formula, space group, system, method, remark, result, lab value
cubic Li1 Os1 Sn1 V1, F-43m, on the lattice of LiNbOsSn, optB88-vdW, -, Poisson's ratio from the Hill-averaged bulk and shear moduli 0.393; longitudinal sound velocity vl (polycrystalline) 3.972 km s⁻¹; shear sound speed (polycrystalline) 1.667 km s⁻¹; Debye characteristic temperature from elastic data 221.9 K, -
tetragonal Bi4 O12 Sn3, I4/mmm, -, MACE-MPA-0+D3(BJ) (machine-learned potential), -, lowest optical phonon frequency at Γ (imaginary shown as negative) -136.2 cm⁻¹, -
trigonal Hf1 S4 Se6 Sn4, P3m1, -, r2SCAN meta-GGA, -, CBM effective mass 0.46 m0, -
hexagonal Al1 B5 N4 P2, P-6m2, -, evGW0@r2SCAN, -, calculated band-gap energy 1.73 eV, -
orthorhombic Ag1 Ni3, Pmm2, -, WC, -, mean density of states in a window of roughly ±0.2 eV centred on EF 1.531 states/eV per atom; avg. Fermi velocity vF 1.828 10⁵ m/s; degree of spin polarisation around EF -76.91 %; highest spin moment of any atom 0.575 μB, -
rhombohedral Na1 Po2 Y1, R-3m, -, DFT (PBEsol), -, ΔEf -1.05 eV per atom, -
monoclinic Ba1 La1 Ni1 O6 P1, Cm, -, GAM, -, net magnetization 0.20 μB per atom, -
Cr2ZrTiN4, C2/m, spins 120° spiral, DFT-LDA, -, mean density of states in a window of roughly ±0.4 eV centred on EF 0.724 states/eV per atom; highest spin moment of any atom 1.339 μB; energy relative to the ferromagnetically initialized state 158.8 meV per Cr atom, -
rhombohedral Lu1 O1 Si1, R-3m, +1.12% shear strain between [11-20] and [1-100], SevenNet-l3i5 (machine-learned potential), -, ΔE vs. the undeformed cell 0.272 meV per atom; τ 0.489 GPa, -
double perovskite Ba2YSbO6, Fm-3m, +6.75% shear strain between [110] and [001], mBJ, -, calculated minimum direct band gap 5.297 eV, -
tetragonal Ca2 Cs1 K1 P2, P4mm, -, DD-RSH-CAM, -, calculated minimum direct band gap 2.904 eV; median optical transition energy 5.371 eV, -
tetragonal Hf1 O4 Pb2, I4/mmm, at 12 GPa, TPSS, -, calculated minimum direct band gap 1.860 eV, -
rhombohedral Mn6 Si1, R-3m, -, r2SCAN meta-GGA, doubtful, ΔEf -0.08 eV per atom, -
MgS, F-43m, -, vdW-DF3-opt2, -, average volume per atom 22.7 Å³ per atom, MgS (Fm-3m): volume 17.61 Å³/atom (diffraction)
tetragonal Mo1 Si4 W1, P4/nmm, "+2% biaxial strain in the (001) plane, other dimensions held", r2SCAN meta-GGA, -, average distance from each atom to its closest neighbor 2.584 Å; distance from molybdenum to the closest atom in its first coordination shell 2.617 Å; distance from molybdenum to the furthest atom in its first coordination sphere 2.647 Å, -
orthorhombic Fe3 Ni7 Pd1 Pt1, Pmmm, -, SevenNet-l3i5 (machine-learned potential), -, average volume per atom 11.9 Å³ per atom, -
monoclinic As3 Cr1 Mo1 P1, Cm, -, HSE06 hybrid DFT, -, average volume per atom 15.0 Å³ per atom, -
Ti6Ga2C, P4/mmm, -, r2SCAN meta-GGA, -, elastic tensor component C33 202.9 GPa; elastic tensor component C44 86.97 GPa; Poisson's ratio from the Hill-averaged bulk and shear moduli 0.255; longitudinal sound velocity vl (polycrystalline) 6.835 km s⁻¹; shear sound speed (polycrystalline) 3.919 km s⁻¹; Debye characteristic temperature from elastic data 523.9 K, -
tetragonal Mn2 Ni3 Pt2 Ru3, P4/mmm, -, WC, -, mean density of states in a window of roughly ±0.2 eV centred on EF 1.242 states/eV per atom; degree of spin polarisation around EF -0.25 %; highest spin moment of any atom 3.166 μB, -
rhombohedral Au2 Sb1 Se1, R-3m, -, PET-MAD-S 1.6 (machine-learned potential), -, lowest optical phonon frequency at Γ (imaginary shown as negative) -56.99 cm⁻¹, -
CsRbK2Sr4Bi4, I4mm, +1.6% biaxial strain in the (001) plane, DFT (PBEsol), -, average volume per atom 46.9 Å³ per atom, -
hexagonal As2 Co1 Zr2, P63/mmc, -, r2SCAN meta-GGA, -, mean density of states in a window of roughly ±0.2 eV centred on EF 0.275 states/eV per atom; highest spin moment of any atom 0.899 μB, -
Ti2NbAl5, I4/mmm, -, PET-OMAD-S (machine-learned potential), -, elastic tensor component C44 98.16 GPa; Poisson's ratio from the Hill-averaged bulk and shear moduli 0.229; longitudinal sound velocity vl (polycrystalline) 7.037 km s⁻¹; shear sound speed (polycrystalline) 4.171 km s⁻¹; Debye characteristic temperature from elastic data 550.0 K, -
cubic Ag4 Bi1 Sn1, F-43m, -, SevenNet-l3i5 (machine-learned potential), -, K0 65 GPa, -